Compound	Space group	System	Functional	Remark	Result	observed
CuPo	F$\bar{4}$3m, No. 216	-	DFT (PBEsol)	-	C$_{44}$ 6.64 GPa; Poisson's ratio from the Hill-averaged bulk and shear moduli 0.469; polycrystalline P-wave velocity 2.708 km s⁻¹; S-wave velocity of the polycrystalline material 0.654 km s⁻¹; θ$_{D}$ from elastic constants 74.25 K	-
Pb$_{2}$CdBeTe$_{4}$	P3m1, No. 156	-	HSE06 hybrid DFT	-	formation energy from the elements -0.31 eV/atom	-
CaIn$_{2}$Te$_{4}$	I422, No. 97	-	DFT (PBEsol)	-	average volume per atom 32.5 Å³/atom	-
ZrCo$_{6}$P$_{4}$	P$\bar{6}$m2, No. 187	(10$\bar{1}$0) biaxial strain, ε = -1.2%	r2SCAN meta-GGA	-	cell length c 3.407 angstrom; volumetric mass density 7.734 g/cm3; mean nearest-neighbor separation 2.232 angstrom; minimum distance from P to its nearest neighbors 2.155 angstrom; longest center-to-vertex distance in the P coordination polyhedron 2.309 angstrom; lattice strain Δd/d$_{0}$ of the (10$\bar{1}$0) planes 0.975 %	-
triclinic niobium trisulfide	-	(001) biaxial strain, ε = -0.8%	HSE06+D3	-	average volume per atom 18.8 Å³/atom	-
Ru$_{4}$FeAl$_{3}$	P4/mmm, No. 123	-2.25% [001] uniaxial strain	r2SCAN meta-GGA	-	average volume per atom 13.0 Å³/atom	-
Lu2SnSe	R-3m	-	HSE06 hybrid DFT	without LO-TO splitting	highest Γ-point phonon frequency 169 cm⁻¹	-
SrLa$_{2}$SnO$_{6}$	R3, No. 146	(0001) biaxial strain, ε = +2%	HSE06 hybrid DFT	-	average volume per atom 16.0 Å³/atom	-
MoMnAs	P4/nmm, No. 129	-1.5% [100] uniaxial strain	DFT (PBEsol)	-	average volume per atom 15.0 Å³/atom	-
alpha-PbO2-type magnesium hydride	-	+0.8% [010] uniaxial strain	MACE-MPA-0 (machine-learned potential)	-	strain energy E$_{s}$ 0.140 meV atom⁻¹; axial stress under uniaxial loading (tensile positive) 0.552 GPa	-
ZnTiF$_{6}$ (zinc hexafluorotitanate)	Fm$\bar{3}$m, No. 225	-	AM05	-	average volume per atom 14.8 Å³/atom	-
Ga$_{4}$Al$_{4}$P$_{5}$As$_{3}$	P3m1, No. 156	-	PET-OMat-S (machine-learned potential)	without LO-TO splitting	highest Γ-point phonon frequency 440 cm⁻¹	-
Sr3Nb2O8	R-3m	-	SG4	-	average volume per atom 15.5 Å³/atom	-
C$_{10}$H$_{2}$CuF$_{12}$O$_{4}$	P$\bar{1}$, No. 2	P = 4 GPa	MACE-MPA-0+D3(BJ) (machine-learned potential)	without LO-TO splitting	highest Γ-point phonon frequency 3299 cm⁻¹	-
C$_{6}$H$_{11}$I$_{3}$N$_{2}$O	P2$_{1}$/c, No. 14	-	r2SCAN meta-GGA	-	calculated minimum direct band gap 2.307 eV	-
CuZnO$_{2}$	P3m1, No. 156	-2% [1$\bar{1}$00] uniaxial strain	r2SCAN meta-GGA	-	unit cell dimension a 3.154 angstrom; cell length c 5.282 angstrom; volumetric mass density 5.785 g/cm3; mean nearest-neighbor separation 1.937 angstrom; minimum distance from Zn to its nearest neighbors 1.943 angstrom; longest center-to-vertex distance in the Zn coordination polyhedron 2.000 angstrom	-
Eu4Sb2O	I4/mmm	-	DFT (PBEsol)	-	unit cell dimension a 4.765 angstrom; cell length c 16.49 angstrom; volumetric mass density 7.692 g/cm3; mean nearest-neighbor separation 2.724 angstrom	a = 4.919, c = 17.124 Å
CaMgAu2Si2	P-3m1	-	PET-OMat-S (machine-learned potential)	-	average volume per atom 19.4 Å³/atom	-
In$_{3}$Sb$_{2}$As	I4/mmm, No. 139	-	r2SCAN meta-GGA	-	volumetric mass density 6.907 g/cm3; mean nearest-neighbor separation 2.901 angstrom; unit cell dimension a 4.222 angstrom; cell length c 17.88 angstrom; mean distance between the antimony site and the 6 closest atoms 3.016 angstrom	-
In$_{3}$Al$_{2}$N$_{2}$As$_{3}$	R3m, No. 160	-	DFT (PBEsol)	-	average volume per atom 20.5 Å³/atom	-
CH3N3O2Se	P-1	at 8 GPa	r2SCAN+D4	-	average volume per atom 9.2 Å³/atom	-
Ba$_{2}$GaNbO$_{6}$	P4/mmm, No. 123	-	r2SCAN+D3(BJ)-ATM	-	lowest ω$_{opt}$(Γ) (< 0 if imaginary) -77.65 cm⁻¹; mean clamped-ion dielectric constant 4.983; mean long-wavelength refractive index 2.232	-
La$_{4}$Co$_{4}$AlGa	C2, No. 5	at the lattice parameters of La$_{4}$Ru$_{4}$AlGa	HSEsol	-	calculated band gap E$_{g}$ 0.00 eV	-
Ba$_{2}$MgS$_{3}$	P$\bar{3}$m1, No. 164	-	DFT (PBEsol)	-	average volume per atom 26.4 Å³/atom	-